Calculated properties

Sm7Hg6Si2 in Cmmm was studied in r²SCAN, where its cell volume per atom equals 26 A^3/atom.
Pb2PO3F3 in Cc was studied in r2SCAN+rVV10, where its cell volume per atom equals 15 A^3/atom.
Within r2SCAN+U, BaMn(CO3)2 in R-3 is found to have a cell volume per atom of 13 A^3/atom.
B6CuS2Si in P-1, No. 2 was studied in r2SCAN+rVV10, where its cell volume per atom equals 12 A^3/atom.
Within r²SCAN, LiTlCoS2 in P21/c is found to have a cell volume per atom of 21 A^3/atom.
Nowotny–Juza AsLiMg was studied in r²SCAN, where its cell volume per atom equals 20 A^3/atom.
digadolinium carbide in Fd-3m, No. 227 was studied in r²SCAN, where its cell volume per atom equals 23 A^3/atom.
Within PBE, Ag2GaMg in Fm-3m, No. 225 is found to have a cell volume per atom of 18 A^3/atom.
Experimentally, BiCdClO2 (P21/m) has a volume of 18.65 Å³/atom (293 K, diffraction). Within HSE06+D3, BiCdClO2 in I4mm, No. 107 is found to have a cell volume per atom of 17 A^3/atom.
Within r²SCAN, NaO6OsU in P21, No. 4 is found to have a cell volume per atom of 14 A^3/atom.
Within r²SCAN, LaO6Rh2 in P-31m, No. 162 is found to have a cell volume per atom of 13 A^3/atom.
La2Ni3Ir in R-3m was studied in r²SCAN, where its cell volume per atom equals 17 A^3/atom.
CaKNaSn in P4/nmm, No. 129 was studied in r2SCANh, where its cell volume per atom equals 31 A^3/atom.
In the lab, BCa3N3 (P4/mmm) shows a volume of 14.78 Å³/atom (diffraction). BCa3N3 in P4/mmm, No. 123 was studied in r²SCAN, where its cell volume per atom equals 15 A^3/atom.
Within vdW-DF3-opt2, AgAu3S2 in R-3m, No. 166 is found to have a cell volume per atom of 23 A^3/atom.
Within r2SCAN+rVV10, AuRhO2 in R-3m is found to have a cell volume per atom of 13 A^3/atom.